| compound | symmetry | method | remark | result | measured |
|---|---|---|---|---|---|
| IrGe | Pnma | AM05 | - | a-axis lattice constant 5.548 angstrom; unit-cell parameter b 3.535 angstrom; cell length c 6.242 angstrom | a = 5.6, b = 3.494, c = 6.287 Å (295 K, powder X-ray diffraction, on the paper's own axes) |
| α-bismuth triborate | - | DFT (LDA) | - | a-axis lattice constant 7.234 angstrom; unit-cell parameter b 4.663 angstrom; cell length c 6.425 angstrom; angle between the a and c axes 104.08 deg | a = 7.12, b = 4.995, c = 6.508 Å (four-circle X-ray diffraction, on the paper's own axes) |
| cubic perovskite potassium nickel trifluoride | - | vdW-DF2 | - | a-axis lattice constant 4.105 angstrom | a = 4.013 Å (E2_1 (perovskite type)) |
| rutile zinc fluoride | P4_2/mnm, no. 136 | revPBE+D3 | - | a-axis lattice constant 4.779 angstrom; cell length c 3.191 angstrom | a = 4.72, c = 3.14 Å (rutile) |
| EuGeS4Zn | Fddd, no. 70 | r2SCAN+rVV10 | - | a-axis lattice constant 12.128 angstrom; unit-cell parameter b 20.267 angstrom; cell length c 20.318 angstrom | a = 12.234, b = 20.398, c = 20.682 Å (296 K, diffraction, on the paper's own axes) |
| H3O6RbSe2 | P2_12_12_1, no. 19 | HSEsol | - | a-axis lattice constant 5.906 angstrom; unit-cell parameter b 6.254 angstrom; cell length c 17.674 angstrom | a = 5.919, b = 6.252, c = 17.951 Å (diffraction, on the paper's own axes) |
| cadmium silicon phosphide | I-42d, no. 122 | DFT (PBEsol) | - | a-axis lattice constant 5.644 angstrom; cell length c 10.497 angstrom | a = 5.678, c = 10.423 Å (tetragonal) |
| Zn2Mo3O8 | P63mc | revTPSS | - | a-axis lattice constant 5.771 angstrom; cell length c 10.004 angstrom | a = 5.782, c = 9.934 Å (293 K, diffraction) |
| nickel sulfate | Cmcm, no. 63 | DFT (LDA) | - | a-axis lattice constant 5.091 angstrom; unit-cell parameter b 7.711 angstrom; cell length c 6.107 angstrom | a = 5.155, b = 7.842, c = 6.338 Å (diffraction, on the paper's own axes) |
| post-perovskite calcium iridate | - | optB88-vdW | - | a-axis lattice constant 3.196 angstrom; unit-cell parameter b 9.795 angstrom; cell length c 7.319 angstrom | a = 3.146, b = 9.864, c = 7.299 Å (powder X-ray diffraction, on the paper's own axes) |
| CaZn2 | Imma, no. 74 | DFT (PBEsol) | - | a-axis lattice constant 4.509 angstrom; unit-cell parameter b 7.245 angstrom; cell length c 7.372 angstrom | a = 4.591, b = 7.337, c = 7.667 Å (on the paper's own axes) |
| GaPd | P2_13, no. 198 | hybrid DFT (HSE06) | - | a-axis lattice constant 4.922 angstrom | a = 4.89 Å (powder X-ray diffraction) |
| Pb3Y5 | P6_3/mcm, no. 193 | DFT (PBE) | - | a-axis lattice constant 9.071 angstrom; cell length c 6.658 angstrom | - |
| Cs2HgSe2 | Pbam | vdW-DF3-opt2 | - | a-axis lattice constant 8.221 angstrom; unit-cell parameter b 10.230 angstrom; cell length c 4.734 angstrom | a = 8.185, b = 10.33, c = 4.711 Å (100 K, diffraction, on the paper's own axes) |
| filled skutterudite Fe4P12Pr | - | DFT (LDA) | - | a-axis lattice constant 7.690 angstrom | a = 7.815 Å (filled skutterudite) |
| CuCd(SeO3)2 | P21/c | optB88-vdW | - | a-axis lattice constant 7.618 angstrom; unit-cell parameter b 10.468 angstrom; cell length c 7.239 angstrom; angle between the a and c axes 93.78 deg | - |
| hydrogen trititanate | C2/m, no. 12 | DFT (r2SCAN) | - | a-axis lattice constant 16.366 angstrom; unit-cell parameter b 3.746 angstrom; cell length c 9.462 angstrom; angle between the a and c axes 99.33 deg | - |
| Se4Sn2Sr | Fdd2, no. 43 | BLYP | it relaxed far from the starting structure | a-axis lattice constant 22.999 angstrom; unit-cell parameter b 22.319 angstrom; cell length c 15.162 angstrom | a = 21.892, b = 21.893, c = 13.547 Å (293 K, diffraction, on the paper's own axes) |
| cobalt(II,III) oxide | Fd-3m, no. 227 | DFT (PBEsol) | - | a-axis lattice constant 7.984 angstrom | a = 8.083 Å (normal spinel, powder XRD) |
| galaxite (manganese aluminate) | - | r2SCAN+U | - | a-axis lattice constant 8.209 angstrom | a = 8.21 Å (cubic normal spinel, 300 K, powder X-ray diffraction) |
| D022 vanadium trialuminide | I4/mmm, no. 139 | r2SCAN+rVV10 | - | a-axis lattice constant 3.739 angstrom; cell length c 8.229 angstrom | a = 3.78, c = 8.321 Å (diffraction) |
| lithium thiogallate | Pna2_1, no. 33 | optB88-vdW | - | a-axis lattice constant 6.568 angstrom; unit-cell parameter b 7.859 angstrom; cell length c 6.277 angstrom | a = 6.516, b = 7.864, c = 6.221 Å (powder X-ray diffraction, on the paper's own axes) |
| LuPd3 | Pm-3m, no. 221 | revPBE | - | a-axis lattice constant 4.119 angstrom | a = 4.029 Å (diffraction) |
| Fe2P-type GePt2 | - | DFT (PBEsol) | - | a-axis lattice constant 6.756 angstrom; cell length c 3.464 angstrom | a = 6.68, c = 3.53 Å (Fe2P type) |
| β-lithium gallate | - | PBE0 | - | a-axis lattice constant 5.405 angstrom; unit-cell parameter b 6.358 angstrom; cell length c 5.015 angstrom | a = 5.406, b = 6.38, c = 5.013 Å (beta, orthorhombic, Pna2_1 setting, X-ray powder diffraction, on the paper's own axes) |
| rutile chromium dioxide | - | SCAN | - | a-axis lattice constant 4.398 angstrom; cell length c 2.909 angstrom | a = 4.41, c = 2.91 Å (tetragonal) |
| AgZr2 | I4/mmm, no. 139 | DFT (r2SCAN) | - | a-axis lattice constant 3.258 angstrom; cell length c 12.039 angstrom | a = 3.246, c = 12.004 Å (MoSi2 type) |
| LaRu4Sb12 | Im-3, no. 204 | rVV10 | - | a-axis lattice constant 9.501 angstrom | a = 9.27 Å (X-ray diffraction) |
| B2 OsTi | Pm-3m, no. 221 | vdW-DF3-opt2 | - | a-axis lattice constant 3.075 angstrom | a = 3.07 Å (CsCl type) |
| antimony selenoiodide | Pnma, no. 62 | OFR2 | - | a-axis lattice constant 8.742 angstrom; unit-cell parameter b 4.108 angstrom; cell length c 10.549 angstrom | a = 8.708, b = 4.131, c = 10.422 Å (on the paper's own axes) |
| monoclinic CuF2 | P21/c | HSEsol | - | a-axis lattice constant 3.303 angstrom; unit-cell parameter b 4.507 angstrom; cell length c 5.281 angstrom; angle between the a and c axes 120.64 deg | a = 3.294, b = 4.568, c = 5.358 Å (4.2 K, neutron powder diffraction, on the paper's own axes) |
| rutile MgF2 | P42/mnm | DFT (r2SCAN) | - | a-axis lattice constant 4.610 angstrom; cell length c 3.036 angstrom | a = 4.621 Å (tetragonal) |